Computed values

Q: What does MACE-MPA-0 (machine-learned potential) give for Ni$_{2}$Pd (Immm, no. 71) (uniaxial strain ε = +1.5% along [001])?
A: The mean atomic volume is 13 A^3/atom.

Task: estimate the DFT-PBEsol result for MgSrSe$_{2}$ (R$\bar{3}$m, no. 166).
Answer: bulk elastic modulus 54 GPa

Task: estimate the DFT (LDA) result for AlGa$_{2}$ScO$_{6}$ (Cm, no. 8) ((001) in-plane biaxial strain of +1.5%) (remark: doubtful).
Answer: hole conductivity effective mass (directional harmonic mean) 1.155 mₑ

Q: What does DFT (LDA) give for tetragonal MoB ((001) in-plane biaxial strain of -0.8%)?
A: The cell length a is 3.065 Å, the lattice parameter c is 16.92 Å, the density ρ is 8.923 g/cm^3, the average nearest-neighbor distance ⟨d$_{NN}$⟩ is 2.060 Å, the shortest B–X distance (X in the first shell) is 1.840 Å and the largest B–ligand distance in the first coordination shell is 1.840 Å.
Measurements on unstrained MoB (tetragonal, I41/amd) find a = 3.11, c = 16.95 Å. Measurements on unstrained MoB (α, I41/amd) find a density of 8.65 g/cm³.

Task: estimate the DFT (LDA) result for Ge4SSe3 (Pmc21).
Answer: CBM effective mass 0.23 mₑ

Task: estimate the DFT-PBE result for W$_{2}$Si (Ibam, no. 72).
Answer: enthalpy of formation -0.1 eV per atom

Task: estimate the DFT-r2SCAN result for La3Sn (Pm-3m).
Answer: Poisson's ratio (Voigt–Reuss–Hill average) 0.275, longitudinal sound velocity v$_{l}$ (polycrystalline) 3.339 km s⁻¹, transverse elastic wave velocity in the polycrystal 1.861 km s⁻¹ and Debye temperature from elastic wave velocities 194.1 K

Task: estimate the DFT-PBE result for AlBP$_{2}$ (P$\bar{4}$m2, no. 115).
Answer: Debye temperature from elastic wave velocities 707.2 K

Task: estimate the GW (G0W0@PBE) result for rutile TiO$_{2}$ (at 4.5 GPa).
Answer: theoretical bandgap energy 3.1 eV
As measured, TiO2 (rutile, P42/mnm) at ambient pressure has a band gap of 3.0 eV.

Task: estimate the DFT-PBEsol result for Tl$_{2}$Ga$_{2}$SbBi$_{3}$ (Pm, no. 6).
Answer: cell length a 4.440 Å, cell parameter along the b axis 4.432 Å, lattice parameter c 11.33 Å, density ρ 9.700 g/cm^3, average nearest-neighbor distance ⟨d$_{NN}$⟩ 2.978 Å and conventional-cell β 95.10 deg

Q: What does SevenNet-l3i5 (machine-learned potential) give for CoPt$_{2}$MnB$_{2}$ (Cm, no. 8) ((001) plane strained biaxially by +3.6%, remaining dimensions unchanged)?
A: The ΔE vs. the undeformed cell is 32.12 meV/atom and the average in-plane normal stress (+ tensile, − compressive) is 10.98 GPa.

Task: estimate the DFT (LDA) result for NbSe2F (P4/mmm).
Answer: electronic density of states near the Fermi level (within about 0.2 eV) 0.377 states/eV per atom, ⟨v$_{F}$⟩ 5.982 10⁵ m/s and total-energy difference E − E_Amm2 -61.85 meV/atom

Task: estimate the GLLB-SC result for 6H-ZnS ((0001) in-plane biaxial strain of -4.5%).
Answer: CBM effective mass 0.21 mₑ
When unstrained ZnS (phase not stated) is measured, the electron mass is 0.28 m_e (300 K).

Q: What does HSE06@PBE give for GaAl5Sb3As3 (Pm) (+0.5% uniaxial strain along [001])?
A: The theoretical minimum direct band gap is 1.177 eV.

Q: What does PET-MAD-S 1.6 (machine-learned potential) give for Ta2GeSn (P-6m2)?
A: The lowest Γ-point phonon frequency excluding acoustic modes (imaginary reported as negative) is -60.86 1/cm.

Task: estimate the PBE+D3(BJ) result for Mo4SSe6Te (Pm).
Answer: mean atomic volume 20 A^3/atom

Q: What does DFT-PBE give for TlAlPAs (Pmn21)?
A: The mean atomic volume is 26 A^3/atom.

Task: estimate the DFT-PBE result for Sc2TaNbN4 (P3m1) (at 7.5 GPa).
Answer: cell length a 3.060 Å, lattice parameter c 21.06 Å, density ρ 8.167 g/cm^3, average nearest-neighbor distance ⟨d$_{NN}$⟩ 2.188 Å, shortest Nb–X distance (X in the first shell) 2.130 Å and largest Nb–ligand distance in the first coordination shell 2.253 Å

Task: estimate the DFT-PBEsol result for PbLi$_{3}$ (Fm$\bar{3}$m, no. 225).
Answer: mean atomic volume 18 A^3/atom
When it is measured, the volume is 18.69 Å³/atom (diffraction).

Task: estimate the DFT-PBE result for ordered Ta$_{0.5}$Nb$_{1.5}$AsN (Pmm2, no. 25).
Answer: electronic density of states near the Fermi level (within about 0.2 eV) 0.197 states/eV per atom

Q: What does DFT-PBEsol give for a freestanding sheet of CrVBr$_{6}$ (at the lattice parameters of VCrCl$_{6}$)?
A: The electronic density of states near the Fermi level (within about 0.2 eV) is 0.841 states/eV per atom, the near-E$_{F}$ spin polarization is 100 % and the maximum local spin moment is 2.866 Bohr magnetons.

Q: What does DFT (LDA) give for BiTiO$_{3}$ (Pm$\bar{3}$m, no. 221)?
A: The mean atomic volume is 12 A^3/atom.

Task: estimate the DFT-r2SCAN result for NbCrCN (P3m1) (on the lattice of NbWCN) (remark: doubtful).
Answer: theoretical bandgap energy 0.0 eV

Q: What does DFT-PBEsol give for Ti$_{2}$CN (P$\bar{6}$m2, no. 187)?
A: The mean atomic volume is 11 A^3/atom.